Compound  Space group  System  Theory  Remark  Result  experiment
LiAgCuTaTe₄  #16  -  HSE06  -  theoretical band gap 1.65 eV  -
Pb₂W₂N₅  #12  -  PET-OMAD-S (machine-learned potential)  -  shear modulus (Hill average) 33.11 GPa; Young's modulus (Hill average) 87.52 GPa; Poisson's ratio (Hill average) 0.322; longitudinal speed of sound in a polycrystal 3.603 km/s; transverse speed of sound in a polycrystal 1.847 km/s; elastic Debye temperature 243.4 K  -
Cr2Fe5Pd3  P2/m  +3.38% shear strain between [001] and [010]  PBEsol+DMFT  doubtful: the cells may differ in a second way, such as a distortion that only some of them made, so their differences needn't come from the stated change  largest lasting moment of a d shell in the paramagnet 2.726 μB; largest instantaneous moment of a d shell 3.229 μB  -
V₂NbCu₃  #123  -  vdW-DF-C09  -  volume 13.0 Å³/atom  -
Al₅N₃PAs  #160  same cell size and shape as Ga₅N₃PAs  LDA  doubtful  density of states within about 0.2 eV of the Fermi level 0.082 states/eV per atom  -
Ba₂Sr₄N₃H₃  #12  -  HSE03  -  theoretical smallest direct gap 2.419 eV  -
ScPtCuGa  #216  -  HSE12s  -  density of states within about 0.2 eV of the Fermi level 0.382 states/eV per atom; mean Fermi velocity 6.994 10⁵ m/s  -
Hf3Ni3Ge2Si  P-62m  +1.2% biaxial strain in the (10-10) plane  MS-B86bl  -  density of states within about 0.2 eV of the Fermi level 0.472 states/eV per atom  -
hydrophilite (calcium chloride)  -  -  PBE0  -  theoretical smallest direct gap 7.850 eV  band gap 10.5 eV (single crystal, XPS and quantum yield)
dhcp aluminum  -  under biaxial strain of +0.75% in the (0001) plane  r2SCAN  -  volume 16.1 Å³/atom  unstrained Al (Fm-3m): volume 16.60 Å³/atom (diffraction)
TiNbC  R3m  -  PBEsol  -  formation energy -0.60 eV/atom  -
Hf₄GaS₈  #216  -  TPSS  -  density of states within about 0.4 eV of the Fermi level 0.397 states/eV per atom  -